Computed values

Cs$_{2}$Se$_{3}$ (100) (Cmc2$_{1}$), film thickness 8.1 Å
functional: PBEsol
electron affinity (EA): 3.29 eV

PdSeO$_{3}$, neutral selenium-site vacancy ($\mathrm{V_{Se}}$) in a sheet, 20-atom host supercell
functional: PBE
remark: doubtful
electron affinity (EA): 5.27 eV

CdHgTe2, (11-20) film, about 9 Å thick ({110} on the underlying cubic axes), with S for the outermost Te
functional: HSE06
electron affinity (EA): 4.59 eV

InS (P63/mmc), sheet, 1 layer
functional: LDA
electron affinity (EA): 4.90 eV

ilmenite-type KSbO$_{3}$ (11-20), film thickness 5.4 Å
functional: PBE
electron affinity (EA): 3.39 eV

wurtzite CdS (P63mc), (11-20) surface, 6.2 Å film
functional: HSE06@PBE
electron affinity (EA): 3.76 eV
measured: CdS (P63mc): electron affinity 4.5 eV

Mg$_{3}$ZnO$_{4}$ (11-20) (R-3m), film thickness 7.5 Å
functional: vdW-DF-C09
electron affinity (EA): 3.00 eV

Al$_{2}$TeSe, two-dimensional (2D) nanosheet
functional: PBE+D3(BJ)
remark: doubtful
electron affinity (EA): 3.65 eV

AlAs, thin (110)-oriented layer, ~8 Å thick
functional: PBEsol
electron affinity (EA): 4.35 eV

ZnCd$_{3}$Se$_{4}$ (I-42m), two-dimensional (2D) nanosheet, 1-layer-thick film
functional: LDA
electron affinity (EA): 4.22 eV

Ga$_{2}$AlSb$_{3}$ (11-20) (P3m1), film thickness 6.6 Å
functional: PW91
electron affinity (EA): 4.46 eV

YScInN$_{3}$ (010) (Imm2), film thickness 9.5 Å
functional: r2SCAN+D3(BJ)-ATM
electron affinity (EA): 2.29 eV

beta-Ga2O3 (C2/m), (100) surface, 12.1 Å film
functional: RPBE
electron affinity (EA): 4.72 eV
measured: electron affinity 4 eV (single crystal, (100) face, photoemission spectroscopy)

K$_{4}$ZnAs$_{2}$ (11-20) (R-3m), film thickness 11.4 Å
functional: PBEsol+D3(BJ)
electron affinity (EA): 1.66 eV

MoSeTe (P-3m1), sheet, 4 layers
functional: LDA
electron affinity (EA): 4.69 eV

GeSe, two-dimensional (2D) nanosheet
functional: HSE06
electron affinity (EA): 3.15 eV

PbFCl-type CaHBr, two-dimensional (2D) nanosheet, 1-layer-thick film
functional: LDA
electron affinity (EA): 2.95 eV

Th$_{2}$SeS$_{5}$ (Pm), two-dimensional (2D) nanosheet, 2-layer-thick film
functional: r2SCAN+D3(BJ)
remark: doubtful
electron affinity (EA): 4.48 eV

rutile TiO$_{2}$ (110), film thickness 12.9 Å
functional: r2SCAN
electron affinity (EA): 5.30 eV
measured: TiO2 (rutile, P42/mnm): electron affinity 4 eV (single crystal, derived from Au barrier height, assuming effective mass 9 m0, Au Schottky barrier)

Cd$_{2}$HgSTe$_{2}$ (010) (Imm2), film thickness 6.7 Å
functional: PBE0@PBE
electron affinity (EA): 3.62 eV

SnPtSe4 (C2/c), sheet, 2 layers
functional: PBE
electron affinity (EA): 4.54 eV

GeBiSbTe4 (P2_1/m, No. 11), sheet, 2-layer
functional: LDA
electron affinity (EA): 4.46 eV

alpha-SnS (010), film thickness 8.1 Å
functional: PBE
electron affinity (EA): 4.01 eV
measured: SnS (Pnma): electron affinity 3.65 eV (single crystal, 300 K, XPS and IPES)

WSSe (P3m1), two-dimensional (2D) nanosheet, 3-layer-thick film
functional: PBEsol
remark: doubtful
electron affinity (EA): 4.00 eV